Compound; Symmetry; Case; Method; Remark; Formation energy [eV per atom]; observed
In5As3S3; Pmm2; -; PET-OMAD-S (machine-learned potential); -; -0.33; -
Ti2IrSi2; P4/mbm; -; optB88-vdW; -; -0.84; -
TaMoSi2C4; P3m1; -; SCAN; doubtful: it includes the strain energy of another functional's geometry; 0.09; -
TaWAl6; C2/m; -; vdW-DF-C09; doubtful: it includes the strain energy of another functional's geometry; -0.19; -
HgS; P3m1; -; PET-OMat-S (machine-learned potential); -; -0.12; HgS (P3121): formation enthalpy -58.2 kJ/mol (298 K, red form)
Pb4Zn2N2AsP; Pm; -; HSE; -; 0.20; -
Ba2Pd6GaAs; R-3m; -; GGA-PBEsol; -; -0.63; -
Hg2MgTe3; P-3m1; -; HSE; -; -0.32; -
TaCo2B4; Immm; -; GGA-PBEsol; -; -0.59; -
Pt4GeTe5; R-3m; -; r²SCAN; -; -0.16; -
Zr2BiSb3; Fmm2; -; HSE; doubtful: it includes the strain energy of another functional's geometry; -0.58; -
Y5NiSe4; I4/m; -; SOGGA; doubtful: it includes the strain energy of another functional's geometry; -1.51; -
PbAl2O4; P21/m; -; LAK; doubtful: it includes the strain energy of another functional's geometry; -2.73; -
K3MnCl5; I4/mcm; in the ferromagnetic phase; r²SCAN; -; -2.03; -
Ag2ZnSnSeTe3; Cm; -; r²SCAN; -; -0.29; -
PbSn4ZnSe6; P2/m; -; HSE; doubtful: it includes the strain energy of another functional's geometry; -0.42; -
NbAuAl; P63/mmc; -; PET-MAD-S 1.6 (machine-learned potential); -; -0.33; -
LiAgPbN2; P-4m2; -; SevenNet-l3i5 (machine-learned potential); -; 0.62; -
IrAl; P213; -; GGA-PBEsol; -; -0.77; IrAl (Pm-3m): formation enthalpy -185 kJ/mol (give or take 0.018, by direct synthesis calorimetry)
Nb6C5As; P-31m; -; r²SCAN; -; -0.40; -
W3S5Se; P3m1; -; LDA; doubtful: it includes the strain energy of another functional's geometry; -1.00; -
WTiSn2S8; C2/m; -; GGA-PBEsol; -; -0.65; -
TaCo3Al2; P4/mmm; -; GGA-PBEsol; -; -0.49; -
Ag2CuSn2; I4mm; -; r2SCAN+rVV10; -; 0.12; -
PbSeS; P2/m; -; RPA@r2SCAN; -; -0.35; -
Zr3Ru2Cu; Cmmm; -; MS-B86bl; doubtful: it includes the strain energy of another functional's geometry; -0.49; -
MgTiPt4Ga2; Amm2; -; GGA-PBEsol; -; -0.77; -
SrCaTiO4; Cmcm; -; GGA-PBEsol; -; -3.17; -
Bi2CN2O2; P63/mmc; -; GGA-PBEsol; -; -0.55; -
NaBiPb2O6; C2/m; -; HSE; -; -0.89; -
BePb3S2Se2; R3m; -; PET-OMAD-S (machine-learned potential); -; -0.37; -
Ag2CdSnS2Se2; Ama2; -; WC; doubtful: it includes the strain energy of another functional's geometry; -0.22; -